crystal; space group; case; functional; calculated electronic band gap [eV]; experiment
Ti2SiN; R-3m; -; HSE06 hybrid DFT; 0.0; -
C2H6N4Se2; P21/c; (001)-plane biaxial strain: +0.5%; DD-RSH-CAM; 3.0; -
SnWS2Se2; P-3m1; -; rev-vdW-DF2+SOC; 0.0; -
K4CuBr5; R3m; -; HSE06 hybrid DFT; 3.0; -
UIrGa5; P4/mmm; -; PBEsol+SOC; 0.0; -
Sc8Si; I4/mmm; cell parameters taken from Hf8Si; r2SCAN meta-GGA; 0.0; -
Ca2BiTaO6; Amm2; -; PBE0@PBE; 5.0; -
WCo4Rh4; Cm; (100)-plane biaxial strain: +1%; HSE12; 0.0; -
MgSnB4; P6/mmm; -; DFT-LDA; 0.0; -
ZnAl2SiN4; I-42m; -; DD-r2SCANH; 5.3; -
TiSn3SSe7; Pm; -; OFR2; 0.0; -
aluminum tetraoxycarbide (Al4CO4); Cmc21; -; GW (G₀W₀@r2SCAN); 6.1; -
ordered In0.25Al0.75P; P3m1; -; HSE06 hybrid DFT; 2.2; -
Xe; Im-3m; -; DD-PBE0; 10.1; Xe (Fm-3m): band gap 9.3 eV (exciton series limit in absorption and reflection)
Sn3Zr2SSe9; P3m1; +1.5% [11-20] uniaxial strain; HSE06+D3; 0.9; -
ordered In0.625Ga0.375Te0.5Se0.5; P3m1; under biaxial strain of -1.5% in the (0001) plane, other dimensions fixed; TASK; 1.0; -
beta-gallium(II) sulfide; P63/mmc; under an applied pressure of 4 GPa; DD-PBE0; 2.1; GaS (P63/mmc) at ambient pressure: band gap 2.5 eV
B20 RuGe; P213; +0.75% uniaxial strain along [001]; r2SCAN meta-GGA; 0.1; unstrained RuGe (B20 cubic, P213): band gap 0.15 eV (ceramic, electrical resistivity)
C10H15N3O8; P1; -; HSE06+D3; 5.9; -
Rb3ReO4; Imm2; +2.4% [001] uniaxial strain; DFT (PBEsol); 1.7; -
PbO2; Pnma; +0.75% biaxial strain in the (010) plane; DFT (PBEsol); 0.0; unstrained PbO2 (β, P42/mnm): optical gap 1.7 eV
scandium niobate (ScNbO4); I41/a; -; DFT (PBEsol); 3.4; ScNbO4 (P2/c): optical gap 4.8 eV (from a fit with excitons, not a Tauc plot, at room temperature, by diffuse reflectance, on a powder)
RbAgC2; P4/mmm; -; HSE06 hybrid DFT; 3.7; -
TaCo3; Pmmn; -; HISS; 0.0; -